Computed values

PET-MAD-S 1.6 (machine-learned potential) gives the (100) surface plane of orthorhombic CaCdF₄ in Pmmn (5.8 Å thick layer) a surface energy of 0.8 J/m2.
SevenNet-0 (machine-learned potential) predicts that Cu2FI in P3m1 has a volume of 19 Å³/atom.
SevenNet-l3i5 (machine-learned potential) gives AlHfZrNbO8 in I-4 an energy of formation of -3.1 eV/atom.
SevenNet-0 (machine-learned potential) predicts that tetragonal SrAgSeF in P4/nmm has an energy of formation of -2.0 eV/atom.
r2SCAN meta-GGA gives Sn4SeS3 in Pm a hole mass (harmonic mean over directions) of 0.518 m_e.
r2SCAN meta-GGA gives Hf2V2CN3 in C2/m (remark: doubtful: it includes the strain energy of another functional's geometry) an energy of formation of -1.3 eV/atom.
LAK gives hexagonal TaWN₂ in P-6m2 a density of states within about 0.4 eV of the Fermi level of 0.396 states/eV per atom.
r2SCAN meta-GGA predicts that the neutral S vacancy (V_S) in demicheleite-(Cl) (BiSCl) in Pnma (24-atom supercell, referenced to the pure elements) (remark: doubtful: it includes the strain energy of another functional's geometry) has a defect formation energy of 1.6 eV.
Experimentally, PtSi (Pnma) has a work function of 4.97 eV. GGA-PBE gives the (001) surface plane of orthorhombic PtSi in Pnma (15.0 Å thick layer) a work function of 4.8 eV.
r²SCAN+D3(BJ) gives the (100) surface plane of tetragonal Ga₃As₂Sb in I-4m2 (6.2 Å thick layer) (remark: doubtful: the gap is so narrow that the bands may be crossed or inverted) a calculated smallest direct gap of 0.585 eV.
PET-MAD-S 1.6 (machine-learned potential) gives the (11-20) surface plane of rhombohedral ordered Sc₀.₇₅In₀.₂₅N in R-3m (4.8 Å thick layer) a surface energy of 2.9 J/m2.
In experiments on bulk Ir (fcc, Fm-3m), the band gap is 0 eV (a metal, no gap). revPBE predicts that the (11-20) surface plane of hcp Ir (8.3 Å thick layer) has a calculated band gap of 0.0 eV.
r2SCAN meta-GGA gives Cd3HgS4 in Cm a lattice constant a of 15.39 Å, a lattice constant b of 4.178 Å, a lattice constant c of 7.226 Å, a density of 5.391 g/cm³, a mean distance to the nearest neighbour of 2.549 Å and a mean distance from Hg to its 4 nearest neighbours of 2.569 Å.
GGA-PBE gives rhombohedral ordered Na₀.₅Li₀.₅Ta₀.₅Nb₀.₅S₃ in R3 a hole mass (harmonic mean over directions) of 1.075 m_e.
r²SCAN+rVV10 predicts that triclinic Ga₄ScAl₃O₁₂ in P1 has a mean electron mass of 0.35 m_e.
GGA-PBEsol gives Zn-site Li (Li_Zn) in rhombohedral K₄ZnAsP in R3m (substitution level 1/4) a largest spin moment on one atom of 0.121 μB.
MACE-MPA-0+D3(BJ) (machine-learned potential) predicts that the (110) surface plane of cubic Li₂O in Fm-3m (13.1 Å thick layer) has a surface energy of 1.4 J/m2.
In the lab, LaScO3 (Pnma) shows a band gap of 6.0 eV (onset of optical conductivity). HSE06 hybrid DFT gives monoclinic LaScO₃ in C2/m a calculated band gap of 4.8 eV.
PET-OMAD-S (machine-learned potential) gives Si-site As (As_Si) in rhombohedral Ba₃Al₃SiGe₂ in R32 (substitution level 1/4) a substitution energy of -0.7 eV.
r²SCAN+D3(BJ)-ATM predicts that a 2D slab of beta-InSe in P6₃/mmc (3 ML) has a mean electron mass of 0.16 m_e.
MACE-MPA-0 (machine-learned potential) gives the (001) surface of Fe2GeSi in P21 (4.5 Å film) a surface energy of 1.8 J/m2.
PBE0@PBE predicts that a film with its surfaces parallel to the (001) planes of SnSe (thickness of about 12 Å, with substitution of the outermost Se by S) has an ionization energy of 4.9 eV.
Experiment gives bulk TiOBr (Pmmn) a band gap of 1.65 eV (bulk). rev-vdW-DF2 predicts that a 2D slab of orthorhombic TiOBr in Pmmn (2 ML) has a calculated band gap of 0.0 eV.
SevenNet-0 (machine-learned potential) gives a 2D slab of ordered VTa₀.₅Nb₀.₅As₂Br₂ an energy of formation of -0.5 eV/atom.